compound & space group & case & experiment & theory & remark & result \\
\hline
In$_2$ScAlO$_6$ & R$\bar{3}$ & - & - & SevenNet-l3i5 (machine-learned potential) & - & lowest zone-centre optic mode frequency (negative when imaginary) 107.5 cm^-1 \\
delafossite CuInO$_2$ & - & biaxial ε$_∥$ = +0.75%, (11$\bar{2}$0) plane & - & DFT (PBEsol) & - & lowest zone-centre optic mode frequency (negative when imaginary) 125.1 cm^-1 \\
rhombohedral perovskite LaAlO$_3$ & - & - & electronic permittivity 4.51 (perovskite, single crystal, FTIR reflectivity with factorized TO-LO fit), refractive index 2 (at 1240 nm, spectroscopic ellipsometry) & DFT (PBEsol) & - & lowest zone-centre optic mode frequency (negative when imaginary) 26.42 cm^-1; average electronic part of the relative permittivity 4.755; directionally averaged long-wavelength refractive index 2.180; optical anisotropy Δn (n$_e$ − n$_o$) -0.018 \\
Ge$_3$Si & P3m1 & - & - & GFN1-xTB (tight binding) & - & lowest zone-centre optic mode frequency (negative when imaginary) 46.01 cm^-1 \\
Ga2AlPAs2 & P3m1 & - & - & DFT (PBEsol) & - & lowest zone-centre optic mode frequency (negative when imaginary) 58.86 cm^-1 \\
2H-WS2 & P63/mmc & - & - & r2SCAN+rVV10 & - & lowest zone-centre optic mode frequency (negative when imaginary) 25.18 cm^-1 \\
SnSe & - & nanosheet & - & DFT (PBE) & doubtful: the cell's symmetry or starting geometry may have kept it from a lower structure & lowest zone-centre optic mode frequency (negative when imaginary) -35.33 cm^-1 \\
CdZnTe$_2$ & R3m & - & - & DFT-LDA & - & lowest zone-centre optic mode frequency (negative when imaginary) 34.24 cm^-1 \\
CuAl3 & C2/m & +1.2% uniaxial strain along [100] & - & DFT (PBEsol) & - & lowest zone-centre optic mode frequency (negative when imaginary) 97.05 cm^-1 \\
MoSSe & - & sheet, +1.5% biaxial strain in its plane & - & Stillinger-Weber (force field) & - & lowest zone-centre optic mode frequency (negative when imaginary) 133.1 cm^-1 \\
L12 LuAl$_3$ & - & biaxially strained by +2% in the (001) plane, cell otherwise fixed & - & PET-OMAD-S (machine-learned potential) & - & lowest zone-centre optic mode frequency (negative when imaginary) 147.5 cm^-1 \\
Li$_2$InSn & Fm$\bar{3}$m & under 2 GPa & - & DFT (PBEsol) & - & lowest zone-centre optic mode frequency (negative when imaginary) 89.18 cm^-1 \\